Calculated properties

monoclinic Bi2 Cs1 Rb1 S4 (space group No. 5) by r2SCAN => volume 36.1 Å³ per atom
rhombohedral Ag4 Ru1 (space group No. 166), fixed RuPt4 cell by PBEsol (remark: doubtful) => largest spin moment on one atom 0.511 μB
rhombohedral Al4 Cd1 P4 Se1 (space group No. 160) by M08-HX => calculated smallest direct gap 5.294 eV
wurtzite GaN (space group No. 186) by PBEsol on HSE06 bands+SOC => electron mobility at 300 K (mean over directions) 1801 cm²/(V s), electron mobility at 300 K (in the basal plane) 1856 cm²/(V s), electron mobility at 300 K (along c) 1691 cm²/(V s), hole mobility at 300 K (mean over directions) 62.10 cm²/(V s), hole mobility at 300 K (in the basal plane) 66.60 cm²/(V s), hole mobility at 300 K (along c) 53.11 cm²/(V s) [observed: electron mobility 1000 cm²/(V s) (wurtzite), electron mobility 0.1 m²/(V s) (wurtzite, 300 K), electron mobility 1000 cm²/(V s) (bulk), hole mobility 30 cm²/(V s) (wurtzite, 300 K), hole mobility 0.001 m²/(V s) (298 K, low field), hole mobility 30 cm²/(V s) (wurtzite, highest value)]
Ti3NbRu (space group R3m) by HSE06 => formation energy -0.36 eV per atom
hexagonal Rh (space group No. 194), (0001) plane strained biaxially by +2% by r2SCAN => density of states within about 0.2 eV of the Fermi level 1.530 states/eV per atom, mean Fermi velocity 3.996 10⁵ m/s, Drude plasma energy (mean over directions) 7.868 eV, Drude plasma energy (in the basal plane) 7.823 eV, Drude plasma energy (along c) 7.957 eV, resistivity times mean free path, ρλ (mean over directions) 4.093 10⁻¹⁶ Ω m² [observed: Rh (Fm-3m): product of resistivity and mean free path 4.5 10⁻¹⁶ Ω m² (film, by Fuchs' model, Fuchs-Sondheimer fit of resistivity against thickness); unstrained Rh (Fm-3m): plasma energy 4.16 eV (from infrared Drude fit, optical), plasma energy 5.19 eV (from infrared Drude fit, optical)]
orthorhombic Ba1 Bi2 Ca1 Zn1 (space group No. 36), (001) plane strained biaxially by +1.5% by PET-OMAD-S+D3(BJ) (machine-learned potential) => volume 30.9 Å³ per atom
Pb5S3Te2 (space group I-4m2) by PBEsol => volume 33.9 Å³ per atom
tetragonal Al5 Pt1 Zn1 (space group No. 123) by HSE06 => calculated band gap 0.00 eV
Zn2Si (space group Fm-3m), -2% biaxial strain in the (001) plane by r2SCAN => calculated band gap 0.00 eV
Ir2GaAl (space group P4/mmm) by SG4 => elastic constant C13 225.7 GPa, elastic constant C33 302.5 GPa, elastic constant C44 110.6 GPa, Poisson's ratio (Hill average) 0.371, longitudinal speed of sound in a polycrystal 4.846 km/s, transverse speed of sound in a polycrystal 2.195 km/s
tetragonal Ag2 Cu1 P1 S4 (space group No. 82) by PET-OMAD-S (machine-learned potential) => shear modulus (Hill average) 18.71 GPa, Young's modulus (Hill average) 51.72 GPa, elastic constant C11 95.12 GPa, elastic constant C12 69.22 GPa, elastic constant C13 63.23 GPa, elastic constant C33 80.99 GPa
tetragonal Ag2 Eu1 Ga1 Ge1 (space group No. 107) by HSE06 => formation energy -0.35 eV per atom
monoclinic P4 Sr3 Zn2 (space group No. 12) by PET-MAD-S 1.6 (machine-learned potential) (remark: without LO-TO splitting) => highest zone-center phonon frequency 405 cm⁻¹
rhombohedral Ge3 N8 Zr3 (space group No. 166) by PBEsol => static dielectric constant 32.5
SnMoS3Te (space group P3m1) by rev-vdW-DF2 => lowest optical phonon at the zone centre (negative if imaginary) 21.99 cm⁻¹
CdYAl4 (space group Immm) by PBEsol => volume 19.4 Å³ per atom
tetragonal Ag2 Ca3 Si1 (space group No. 123) by HSE06 (remark: without LO-TO splitting) => highest zone-center phonon frequency 231 cm⁻¹
Fe2Co (space group I4/mmm), at 12 GPa by MACE-MPA-0 (machine-learned potential) => lowest optical phonon at the zone centre (negative if imaginary) 215.9 cm⁻¹
monoclinic Ba1 Bi2 O2 S3 Sr1 (space group No. 8) by LDA => mean electron effective mass 0.41 electron masses
orthorhombic Au1 Se3 Sr1 Y1 (space group No. 63) by PET-OMAD-S (machine-learned potential) => elastic Debye temperature 184.1 K
vacancy-ordered double perovskite Cs2ZrBr6 (space group Fm-3m) by r2SCAN => static dielectric constant 6.6
rhombohedral Ge7 Sn3 (space group No. 160) by r2SCAN => lowest optical phonon at the zone centre (negative if imaginary) 32.85 cm⁻¹
monoclinic Ba2 H7 Re1 (space group No. 8), (001) plane strained biaxially by +0.8% by HISS+SOC => calculated band gap 2.65 eV
RbNa2CuO2 (space group Pnnm) by MACE-MPA-0 (machine-learned potential) => lowest optical phonon at the zone centre (negative if imaginary) 36.25 cm⁻¹
CsBeBr3 (space group Cmc21) by PBEsol => mean electronic relative permittivity 3.016, long-wavelength refractive index (mean over directions) 1.737
KNa2YCl6 (space group R3) by PBEsol => lowest optical phonon at the zone centre (negative if imaginary) 62.16 cm⁻¹, mean electronic relative permittivity 2.626, long-wavelength refractive index (mean over directions) 1.621, birefringence (extraordinary less ordinary index) -0.001
tetragonal Ga3 P2 Sb1 (space group No. 119), (001) plane strained biaxially by +2.4% by r2SCAN => mean lattice thermal conductivity at 300 K 24.72 W/(m K), lattice thermal conductivity across the c axis at 300 K 28.45 W/(m K), mean lattice thermal conductivity at 300 K with a single isotope of each element 25.51 W/(m K)
TaZnAl2 (space group I-4m2) by r2SCAN => resistivity from phonons at 300 K (in the basal plane) 13.68 μΩ cm, resistivity from phonons at 300 K (along c) 12.28 μΩ cm, electron-phonon coupling constant λ 0.231, electrons' mean free path at 300 K 12.64 nm
AgAlTe2 (space group I-42d), at 2 GPa by r2SCAN => lattice constant a 6.292 Å, lattice constant c 11.93 Å, density 5.484 g/cm³, mean distance to the nearest neighbour 2.643 Å, shortest distance from Ag to its first shell of neighbours 2.755 Å, longest distance from Ag to its first shell of neighbours 2.755 Å [observed: AgAlTe2 (chalcopyrite, I-42d) at ambient pressure: a = 6.308, c = 11.854 Å]
AlB2-type NbB2 (space group No. 191), (10-10) plane strained biaxially by -0.8% by HSE06 => calculated band gap 0.00 eV [observed: unstrained NbB2 (P6/mmm): band gap 0 eV (a metal, no gap)]
GeHfO3 (space group R3m) by r2SCAN => hole mass (harmonic mean over directions) 1.518 m_e, highest zone-centre vibration of the computed cell 820.2 cm⁻¹